DFT results

Q: What does DFT (LDA) give for SnMnCl6 [No. 146]?
A: The largest single-site spin moment (m_max) is 4.707 Bohr magnetons.

Q: What does DFT-PBEsol give for Al9Co2Eu [No. 191] (P = 15 GPa)?
A: The largest single-site spin moment (m_max) is 6.694 Bohr magnetons.

Task: estimate the DFT-PBE result for MoWO6 [No. 38] (P = 6 GPa) (remark: doubtful).
Answer: directional harmonic mean hole mass ⟨1/m_h*⟩⁻¹ 1.587 m_e

Task: estimate the DFT-PBEsol result for a sheet of InS (-2.4% uniaxial strain along a shortest lattice vector).
Answer: E_vac − E_VBM 6.44 eV

Task: estimate the DFT-PBE result for an isolated sheet of GaS (gallium(II) sulfide) (remark: doubtful).
Answer: electron affinity χ 3.82 eV

Q: What does DFT (LDA) give for 3R-molybdenum ditelluride?
A: The mean atomic volume is 24.2 Å³ per atom.
When MoTe2 (P63/mmc) is measured, the volume is 24.96 Å³/atom (diffraction).

Q: What does PET-OMat-S (machine-learned potential) give for Ag2Mg3Se4 [No. 215]?
A: The Voigt–Reuss–Hill shear modulus is 11.66 GPa, the Young's modulus (Voigt–Reuss–Hill average) is 32.32 GPa, the c11 is 58.68 GPa, the c12 is 41.49 GPa, the c44 is 14.30 GPa and the polycrystalline Poisson's ratio ν (Hill average) is 0.386.

Q: What does DFT (r2SCAN) give for SnGe2O6 [No. 5] (C2 ordering, 67% unlike pairs)?
A: The lattice constant a is 9.151 Å, the lattice parameter b is 4.938 Å, the c lattice constant is 5.856 Å, the density is 4.518 g/cm3 and the mean NN distance is 1.769 Å.

Q: What does DFT-PBEsol give for FeCo [No. 65] (ε_[001] = +0.5%, uniaxial)?
A: The first-shell Fe bond distance (max.) is 2.423 Å and the mean strain normal to the load axis is -0.161 %.

Task: estimate the DFT (LDA) result for Ru4CeP12 [No. 204] (P = 6 GPa) (remark: doubtful: the gap is so narrow that the bands may be crossed or inverted).
Answer: calculated bandgap 0.13 eV
Experimentally, Ru4CeP12 (filled skutterudite, Im-3) at ambient pressure has a band gap of 0.09 eV (resistivity).

Task: estimate the DFT-PBE result for TiSiC2 [No. 156].
Answer: calculated lowest direct bandgap 0.973 eV

Q: What does SevenNet-l3i5 (machine-learned potential) give for NbZrHf2O8 [No. 25]?
A: The formation energy is -3.14 eV/atom.

Task: estimate the MACE-MPA-0 (machine-learned potential) result for HgPb3Te4 [No. 160].
Answer: mean atomic volume 44.8 Å³ per atom

Task: estimate the DFT-PBEsol result for Mo2Ti5C3N4 [No. 8] (ε_biax = +3% in the (001) plane).
Answer: lattice constant a 13.50 Å, lattice parameter b 3.093 Å, c lattice constant 7.295 Å, density 6.182 g/cm3, mean NN distance 2.103 Å and shortest center-to-vertex distance in the Ti coordination polyhedron 2.085 Å

Task: estimate the DFT-PBE result for CaInAs [P-62m].
Answer: frequency of the lowest Γ-point optical mode (negative values denote imaginary frequencies) -64.26 1/cm

Q: What does DFT-PBEsol give for Nb2Sr3S7 [No. 12] (P = 1 GPa)?
A: The first-shell S bond distance (max.) is 2.456 Å and the ΔV/V is -1.234 %.

Task: estimate the DFT (r2SCAN) result for 2H-SiGe.
Answer: Voigt–Reuss–Hill shear modulus 62.77 GPa, Young's modulus (Voigt–Reuss–Hill average) 151.1 GPa and energy relative to zinc blende 14.37 meV per atom

Task: estimate the PET-OMat-S (machine-learned potential) result for InGa5As6 [No. 156].
Answer: compression modulus 56 GPa

Q: What does GFN1-xTB (tight binding) give for NiSi2 [Fm-3m] (-1% uniaxial strain along [111]) (remark: without LO-TO splitting)?
A: The highest-frequency Γ mode without LO–TO splitting is 198 1/cm.

Task: estimate the DFT-PBEsol result for FeNi [No. 15].
Answer: density of states N(E) averaged over approximately E_F ± 0.4 eV 1.062 states/eV per atom, spin polarisation near the Fermi level -39.73 %, largest single-site spin moment (m_max) 2.528 Bohr magnetons and energy per atom referenced to the Pmmn atomic arrangement 2.675 meV per atom
Experiment gives Fe0.5Ni0.5 (alloy, Fm-3m) an ordered moment of 2.6 μB (for Fe, neutron diffraction and magnetometry).

Task: estimate the DFT (LDA) result for Ga3PAs2 [No. 156] (ε_[1-100] = -1%, uniaxial).
Answer: calculated lowest direct bandgap 0.620 eV

Q: What does GW (G₀W₀@PBE) give for anatase hafnia?
A: The calculated lowest direct bandgap is 6.566 eV.
In the lab, HfO2 (monoclinic, P21/c) shows a smallest direct gap of 5.61 eV (powder, 300 K, diffuse reflectance).

Q: What does PET-MAD-S 1.6+D3(BJ) (machine-learned potential) give for CaSe2 [I4/mmm] (+2% uniaxial strain along [001])?
A: The frequency of the lowest Γ-point optical mode (negative values denote imaginary frequencies) is 28.04 1/cm.

Task: estimate the SevenNet-l3i5 (machine-learned potential) result for Sn2CGe [No. 160].
Answer: frequency of the lowest Γ-point optical mode (negative values denote imaginary frequencies) 34.18 1/cm

Task: estimate the DFT (LDA) result for Cd2HgF6 [Immm] (+2% biaxial strain in the (100) plane, other dimensions held) (remark: doubtful).
Answer: directional harmonic mean hole mass ⟨1/m_h*⟩⁻¹ 5.428 m_e and E_strained − E_unstrained 7.894 meV per atom

Task: estimate the DFT-PBEsol result for AlNiAg [No. 160].
Answer: calculated bandgap 0.00 eV

Q: What does DFT-PBE give for HgMgF4 [No. 65] (ε_biax = -1.6% in the (100) plane)?
A: The lattice constant a is 7.262 Å, the lattice parameter b is 7.155 Å, the c lattice constant is 3.247 Å, the density is 5.922 g/cm3, the mean NN distance is 2.048 Å and the shortest center-to-vertex distance in the Mg coordination polyhedron is 1.957 Å.

Task: estimate the DFT (LDA) result for NaCl-type tin arsenide.
Answer: formation energy -0.06 eV/atom

Task: estimate the RPBE result for a sheet of Mo2SSe3 (+2% uniaxial strain along a shortest lattice vector) (remark: doubtful).
Answer: electron affinity χ 3.90 eV

Q: What does DFT-PBEsol give for SiSn [No. 187] (remark: doubtful: the gap is so narrow that the bands may be crossed or inverted)?
A: The calculated bandgap is 0.06 eV.

Task: estimate the DFT (LDA) result for ZnGeN2 (zinc germanium nitride) [No. 187] (remark: without LO-TO splitting).
Answer: highest-frequency Γ mode without LO–TO splitting 666 1/cm
In the lab, ZnGeN2 (Pna21) shows a highest zone-centre phonon of 785.9 cm⁻¹ (single crystal, polarized micro-Raman).

Q: What does MACE-MPA-0 (machine-learned potential) give for AlCo4Ti [No. 216]?
A: The frequency of the lowest Γ-point optical mode (negative values denote imaginary frequencies) is 46.79 1/cm.